zirconium disulphide [R-3m, No. 166] (+1% biaxial strain parallel to (0001), zero out-of-plane strain) was studied in r2SCAN+D3(BJ), where its computed E_g^dir equals 1.755 eV. GaIn2P3 [P3m1, No. 156] ((0001) biaxial strain, ε = -0.75%) was studied in r2SCAN, where its computed E_g^dir equals 0.993 eV. Within AM05, barium diselenide [C2/c, No. 15] is found to have a computed E_g^dir of 0.451 eV. Within HISS+SOC, orthorhombic yttrium indate (at p = 3 GPa) is found to have a computed E_g^dir of 5.480 eV. Within mBEEF, cesium hexafluorotitanate(IV) [P-3m1, No. 164] (using the Cs2HfF6 cell parameters) is found to have a computed E_g^dir of 5.541 eV. TiSnO4 [I-4m2] was studied in PBEsol, where its computed E_g^dir equals 2.759 eV. Within SCAN, TaO2H [R3m, No. 160] is found to have a computed E_g^dir of 4.075 eV. When SnI2 (layered 2H-PbI2 type (1T) monolayer, P-3m1) is measured, the band gap is 2.9 eV (monolayer, film, scanning tunnelling spectroscopy). stannous iodide [P3m1, No. 156] was studied in evGW0@r2SCAN, where its computed E_g^dir equals 2.813 eV. GaIn4P3As2 [Imm2, No. 44] was studied in evGW@r2SCAN, where its computed E_g^dir equals 1.049 eV. In the lab, unstrained ZnO (zinc blende, F-43m) shows a band gap of 3.27 eV. zincblende zinc monoxide (+1.12% shear deformation between [001] and [110]) was studied in PBEsol, where its computed E_g^dir equals 0.568 eV. Pb2AlNaO6 [R3, No. 146] (using the NaFePb2O6 cell parameters) was studied in HSE06, where its computed E_g^dir equals 1.130 eV. Within HSE06, CdHg2Zn2Te5 [R3m] is found to have a computed E_g^dir of 0.767 eV. Within r2SCAN0+SOC, Zn4PbS3Se2 [C2/m, No. 12] is found to have a computed E_g^dir of 2.078 eV. Within r2SCAN+SOC, Cu3K2CsAs2 [R-3m, No. 166] (at p = 8 GPa) is found to have a computed E_g^dir of 0.659 eV. As measured, unstrained ZrO2 (monoclinic, P21/c) has a smallest direct gap of 5.3 eV (electron energy loss spectroscopy). Within BLYP, ZrO2 [Pca21] (+1.2% shear strain between [001] and [010]) is found to have a computed E_g^dir of 3.851 eV. Within LDA, Zn2MgS2Se [I-4m2, No. 119] is found to have a computed E_g^dir of 2.115 eV. Within r2SCAN50, PdYLiSi [F-43m, No. 216] is found to have a computed E_g^dir of 3.103 eV. Sr3CaS4 [P4/mmm, No. 123] was studied in GW (G0W0 from PBEsol), where its computed E_g^dir equals 3.943 eV. Within HLE17, Rb3AuI2 [Immm] is found to have a computed E_g^dir of 4.004 eV. Within GLLB-SC, magnesium carbodiimide [R-3m, No. 166] (at p = 12 GPa) is found to have a computed E_g^dir of 6.984 eV. Within PBEsol, AuNaS2 [P4/mbm, No. 127] is found to have a computed E_g^dir of 0.980 eV. AgTeO [P1, No. 1] ((001) biaxial strain, ε = -2%) was studied in HSE12, where its computed E_g^dir equals 2.062 eV. Within PBEsol+D3(BJ), Ca3BaO4 [Cmmm, No. 65] (using the BaSr3O4 cell parameters) is found to have a computed E_g^dir of 2.865 eV. Within HSE03, B4NAs3 [Amm2, No. 38] is found to have a computed E_g^dir of 0.167 eV. Within HSE06, CaLa2TiO6 [R-3] is found to have a computed E_g^dir of 5.078 eV. SnMg2S3O [Cm, No. 8] (+1.8% shear deformation between [001] and [010]) was studied in HSE06, where its computed E_g^dir equals 1.333 eV, its strain energy E_s equals 0.459 meV atom⁻¹ and its stress in shear equals 0.380 GPa. In the lab, unstrained CdS (wurtzite, P63mc) shows a band gap of 2.42 eV (at Γ). Within HISS+SOC, wurtzite CdS [P63mc] (-1.5% uniaxial strain along [1-100]) is found to have a computed E_g^dir of 2.649 eV, a strain energy E_s of 0.994 meV atom⁻¹ and a uniaxial stress σ (positive in tension) of -0.819 GPa. Within HSE06, AgYCaSe3 [Cmcm, No. 63] is found to have a computed E_g^dir of 2.381 eV. Experiment gives unstrained MgSiO3 (enstatite, Pbca) a band gap of 8.8 eV (300 K, normal-incidence specular reflectance). Within DD-RSH-CAM, akimotoite (MgSiO3) [R-3] (+6.75% shear strain between [11-20] and [0001]) is found to have a computed E_g^dir of 10.43 eV. Within mBEEF, CsB3S5 [P1, No. 1] is found to have a computed E_g^dir of 3.103 eV. Zn3AsCl2I [Pm, No. 6] (using the Zn3PCl2I cell parameters) was studied in DD-RSH-CAM, where its computed E_g^dir equals 2.938 eV. Within HSE06, Pb2Cd2SeS3 [C2, No. 5] is found to have a computed E_g^dir of 1.981 eV.